Computed values

Task: estimate the PBEsol+U result for Sr3Zn3BiAs2H3 (R3) (external pressure of 7.5 GPa).
Answer: atomic volume 16.9 Å³ per atom

Q: What does LDA give for Ti2MoNi (Fm-3m)?
A: The atomic volume is 13.6 Å³ per atom.

Task: estimate the AM05 result for YHfIr2Al (I-4m2).
Answer: atomic volume 19.2 Å³ per atom

Q: What does r2SCAN+rVV10 give for Hf3MnP4 (P3m1)?
A: The atomic volume is 16.2 Å³ per atom.

Q: What does PBEsol give for PtAg (P63/mmc)?
A: The atomic volume is 15.6 Å³ per atom.

Q: What does PET-OMat-S (machine-learned potential) give for D019 Fe3Ga (+0.8% [0001] uniaxial strain)?
A: The atomic volume is 12.2 Å³ per atom.
As measured, unstrained Fe3Ga (Pm-3m) has a volume of 12.45 Å³/atom (diffraction).

Task: estimate the PET-OMat-S (machine-learned potential) result for Rb2LiScF6 (Fm-3m).
Answer: atomic volume 15.1 Å³ per atom

Q: What does rigid-ion Morse (force field) give for MgZnO2 (P4/mmm) (external pressure of 5 GPa)?
A: The atomic volume is 9.0 Å³ per atom.

Task: estimate the r2SCAN result for Cs3NaMo2O8 (P-3m1).
Answer: atomic volume 20.5 Å³ per atom

Q: What does MACE-MPA-0 (machine-learned potential) give for barium plumbate (R-3)?
A: The atomic volume is 18.0 Å³ per atom.
In the lab, BaPbO3 (C2/m) shows a volume of 15.47 Å³/atom (diffraction).

Task: estimate the r2SCAN result for InGaPSb (Pmn21).
Answer: atomic volume 26.9 Å³ per atom

Q: What does PET-OMat-S (machine-learned potential) give for Hf3SeS (Cmcm)?
A: The atomic volume is 21.7 Å³ per atom.

Q: What does HISS give for Ni4NbWAl6 (C2/m)?
A: The atomic volume is 13.2 Å³ per atom.

Task: estimate the r2SCAN+D4 result for HSF (P212121) (remark: doubtful: it relaxed to a cell whose proportions differ from the given one's by over 8%).
Answer: atomic volume 12.0 Å³ per atom

Task: estimate the r2SCAN result for MgHfIrRh (F-43m).
Answer: atomic volume 15.9 Å³ per atom

Task: estimate the r2SCAN+D3(BJ)-ATM result for Mg3Ga2O6 (R3m).
Answer: atomic volume 11.0 Å³ per atom